Simulation summary

With r2SCAN, we obtain for spinel MgIn2O4 (Fd-3m) a formation enthalpy of -2.13 eV/atom.
Calculations on LaLuAl2O6 (Imm2, orthorhombic) with LAK yield a formation enthalpy of -3.60 eV/atom.
When AgF2 (Pbca) is measured, the formation enthalpy is -360.1 kJ/mol, or -1.244 eV per atom (at 298 K, from a thermochemical table). With rev-vdW-DF2, we obtain for alpha-silver difluoride a formation enthalpy of -1.17 eV/atom.
Calculations on a two-dimensional crystal of PbCdTe2 (R3m, rhombohedral) (1L) with vdW-DF-cx (remark: doubtful: it includes the strain energy of another functional's geometry) yield a formation enthalpy of -0.02 eV/atom.
Calculations on ZrTiN2 (R-3m, rhombohedral) with optB88-vdW (remark: doubtful: it includes the strain energy of another functional's geometry) yield a formation enthalpy of -2.14 eV/atom.
Calculations on cobalt monoboride (CoB) (Pnma, orthorhombic) with PBE (remark: doubtful: it includes the strain energy of another functional's geometry) yield a formation enthalpy of -0.38 eV/atom.
With PBE, we obtain for Zr4CuHg (P4/mmm, tetragonal) a formation enthalpy of -0.15 eV/atom.
Calculations on Hf2TiC3 (P-3m1, trigonal) with PBE yield a formation enthalpy of -0.94 eV/atom.
Calculations on WAlAs (I4mm, tetragonal) with rSCAN (remark: doubtful: it includes the strain energy of another functional's geometry) yield a formation enthalpy of -0.12 eV/atom.
Calculations on Si3Ge3N8 (C2, monoclinic) with PBE+D2 (remark: doubtful: it includes the strain energy of another functional's geometry) yield a formation enthalpy of -0.64 eV/atom.
With LDA, we obtain for MnZn3S4 (Pm-3m) a formation enthalpy of -0.57 eV/atom.
Calculations on a two-dimensional crystal of TiSn2Se6 (C2/m, monoclinic) (1L) with PBE+D3(BJ) yield a formation enthalpy of -0.46 eV/atom.